Simulation summary

Within r2SCAN+rVV10, Cl3 O3 Sb2 (R32, rhombohedral) is found to have a density of 4.40 g/cm³, an energy above competing phases of 239 meV/atom, a cohesive energy of 3.28 eV/atom and a states at Fermi level of 0.31 per eV per atom.

Within DFT-r2SCAN, B2 Ni1 O6 Zr1 (R-3, rhombohedral) is found to have a density of 4.57 g/cm³, an energy above competing phases of 17 meV/atom and a cohesive energy of 6.61 eV/atom.

Within DFT-HSE06, hexagonal ErInO<sub>3</sub> (remark: 4f levels left out) is found to have a computed band gap of 3.48 eV.

B4 Ba1 Ir2 Os2 (P-4, tetragonal) was studied in DFT-r2SCAN, where its bulk modulus equals 234 GPa.

Within DFT-r2SCAN, Al2 Be1 C2 (R3m, rhombohedral) is found to have a volume of 10.1 Å³ per atom.

Cu1 Na1 S3 Si1 (Cc, monoclinic) was studied in DFT-r2SCAN, where its formation energy equals -0.84 eV per atom.

Within HSE06, of the electrons alone, at long wavelengths, B3 Ba4 C9 Mg2 N9 O15 (R3, rhombohedral) is found to have a birefringence of 0.256 and a refractive index of 1.747.

IrO2 (P42/mnm) was studied in DFT-r2SCAN, where its volume equals 10.6 Å³ per atom. In the lab, IrO2 (P42/mnm) shows a volume of 10.68 Å³/atom (diffraction).

Ca1 S3 Ta1 (Pnma, orthorhombic) was studied in r2SCAN, from the Fermi surface, where its mean plasma frequency equals 1.91 eV.

Ni1 Sm1 Zn2 (Cmcm, orthorhombic) was studied in DFT-r2SCAN, where its shear modulus equals 33 GPa and its Young's modulus equals 89 GPa.

Within DFT-r2SCAN, Al1 Ga4 In1 N6 (Pmm2, orthorhombic) is found to have a volume of 11.8 Å³ per atom.

N3 Th2 Y2 (R-3m, rhombohedral) was studied in DFT-r2SCAN (remark: the magnetic order is undecided), where its net magnetic moment equals 0.12 μB per atom.